Crystal & Space group & System & Functional & Result & experiment \\
\hline
TaNBr & No. 164 & (0001) in-plane biaxial strain of +1.5% & PBE+D3(BJ) & lattice constant a 3.255 Å; lattice constant c 23.21 Å; density 8.572 g/cm³; mean distance to the nearest neighbour 2.345 Å; shortest distance from Br to its first shell of neighbours 2.678 Å; longest distance from Br to its first shell of neighbours 3.255 Å & - \\
CrAgSeTe & No. 160 & - & GGA-PBEsol & lattice constant a 4.303 Å; lattice constant c 19.57 Å; density 5.817 g/cm³; mean distance to the nearest neighbour 2.450 Å; shortest distance from Te to its first shell of neighbours 2.630 Å; longest distance from Te to its first shell of neighbours 2.780 Å & - \\
α-Si$_3$N$_4$ & - & (11$\bar{2}$0) in-plane biaxial strain of -1.5% & GGA-PBEsol & lattice constant a 7.707 Å; lattice constant c 5.550 Å; density 3.223 g/cm³; mean distance to the nearest neighbour 1.720 Å; shortest distance from Si to its first shell of neighbours 1.709 Å; longest distance from Si to its first shell of neighbours 1.746 Å & unstrained Si3N4 (α, P31c): a = 7.753, c = 5.618 Å (X-ray diffraction), density 3.2 g/cm³ (ceramic, hot pressed) \\
DyLiPCl & No. 160 & - & PBE+D3(BJ) & lattice constant a 3.927 Å; lattice constant c 19.01 Å; density 4.627 g/cm³; mean distance to the nearest neighbour 2.645 Å & - \\
InSc$_2$Y$_9$N$_{12}$ & No. 12 & +3% uniaxial strain parallel to [001] & GGA-PBE & lattice constant a 5.895 Å; lattice constant b 10.22 Å; lattice constant c 11.62 Å; density 5.662 g/cm³; mean distance to the nearest neighbour 2.383 Å; shortest distance from In to its first shell of neighbours 2.415 Å & - \\
AlInCu$_2$O$_4$ & No. 166 & +2% uniaxial strain parallel to [0001] & GGA-PBEsol & lattice constant a 3.039 Å; lattice constant c 35.25 Å; density 5.880 g/cm³; mean distance to the nearest neighbour 1.912 Å; shortest distance from Cu to its first shell of neighbours 1.859 Å; longest distance from Cu to its first shell of neighbours 1.869 Å & - \\
CuSnF6 & R-3 & - & GGA-PBEsol & lattice constant a 5.174 Å; lattice constant c 13.88 Å; density 4.588 g/cm³; mean distance to the nearest neighbour 1.986 Å & a = 5.13, c = 13.82 Å (diffraction) \\
GaAl5P3Sb3 & Cm & -1% uniaxial strain along [010] & DFT-LDA & lattice constant a 21.25 Å; lattice constant b 4.042 Å; lattice constant c 7.125 Å; density 3.816 g/cm³; mean distance to the nearest neighbour 2.430 Å; shortest distance from P to its first shell of neighbours 2.354 Å & - \\
ordered Hf$_{0.2}$Ti$_{0.8}$N & No. 71 & 2 GPa & GGA-PBE & lattice constant a 3.046 Å; lattice constant b 4.311 Å; lattice constant c 15.23 Å; density 7.304 g/cm³; mean distance to the nearest neighbour 2.127 Å; shortest distance from Hf to its first shell of neighbours 2.156 Å & - \\
AlV$_2$C MAX phase & No. 194 & (0001) in-plane biaxial strain of -2% & r²SCAN & lattice constant a 2.829 Å; lattice constant c 13.27 Å; density 5.084 g/cm³; mean distance to the nearest neighbour 2.177 Å; shortest distance from Al to its first shell of neighbours 2.714 Å; longest distance from Al to its first shell of neighbours 2.829 Å & unstrained AlV2C (P63/mmc): a = 2.91, c = 13.14 Å (powder, XRD), density 4.87 g/cm³ (theoretical density from lattice parameters) \\
rocksalt LiCl & No. 225 & 6 GPa & r²SCAN & lattice constant a 4.883 Å; density 2.418 g/cm³; mean distance to the nearest neighbour 2.442 Å; shortest distance from Li to its first shell of neighbours 2.442 Å; longest distance from Li to its first shell of neighbours 2.442 Å; change in volume -11.78 % & LiCl (rock-salt (B1), Fm-3m) at ambient pressure: a = 5.13 Å (298 K); LiCl (rock-salt, Fm-3m) at ambient pressure: density 2.07 g/cm³ \\
ZnCd$_3$Mg$_2$Te$_6$ & No. 21 & +1% uniaxial strain parallel to [100] & r²SCAN & lattice constant a 6.522 Å; lattice constant b 19.30 Å; lattice constant c 6.410 Å; density 5.009 g/cm³; mean distance to the nearest neighbour 2.754 Å; shortest distance from Te to its first shell of neighbours 2.671 Å & - \\
Sn$_2$Ge$_2$SSe$_7$ & No. 8 & +3% uniaxial strain parallel to [001] & PBE+D3(BJ) & lattice constant a 24.27 Å; lattice constant b 3.678 Å; lattice constant c 6.607 Å; density 5.641 g/cm³; mean distance to the nearest neighbour 2.603 Å; shortest distance from Sn to its first shell of neighbours 2.634 Å & - \\
ZrTi3Si4 & Pm & -0.75% biaxial strain in the (001) plane & GGA-PBEsol & lattice constant a 5.019 Å; lattice constant b 3.633 Å; lattice constant c 6.640 Å; density 4.762 g/cm³; mean distance to the nearest neighbour 2.488 Å; shortest distance from Si to its first shell of neighbours 2.387 Å & - \\
VTi$_2$ZrSi$_4$ & No. 47 & - & GGA-PBEsol & lattice constant a 3.582 Å; lattice constant b 4.297 Å; lattice constant c 7.577 Å; density 4.987 g/cm³; mean distance to the nearest neighbour 2.570 Å; shortest distance from Ti to its first shell of neighbours 2.525 Å & - \\
TiTa$_2$HfO$_8$ & No. 6 & 8 GPa & r²SCAN & lattice constant a 4.740 Å; lattice constant b 3.033 Å; lattice constant c 9.475 Å; density 8.730 g/cm³; mean distance to the nearest neighbour 1.977 Å & - \\